Calculated properties

Q: What does revTPSS give for Co2NiAl (space group P4/mmm) (at 3 GPa)?
A: The electronic density of states near the Fermi level (within about 0.2 eV) is 0.995 states/eV per atom, the mean Fermi velocity ⟨vF⟩ is 1.974 10⁵ m/s, the spin polarization P close to the Fermi level is -76.52 % and the largest local spin magnetic moment μ_spin is 1.408 Bohr magnetons.

Task: estimate the r²SCAN result for CsSrBiBr6 (space group P312, No. 149).
Answer: mean atomic volume 45.2 Å³ per atom

Task: estimate the WC result for In2CO (space group I-42d, No. 122) (remark: doubtful: it includes the strain energy of another functional's geometry).
Answer: E_form -0.17 eV per atom

Q: What does r²SCAN give for wurtzite lithium fluoride (space group P6_3mc, No. 186)?
A: The mean atomic volume is 9.8 Å³ per atom.
In experiments on LiF (Fm-3m), the volume is 8.17 Å³/atom (diffraction).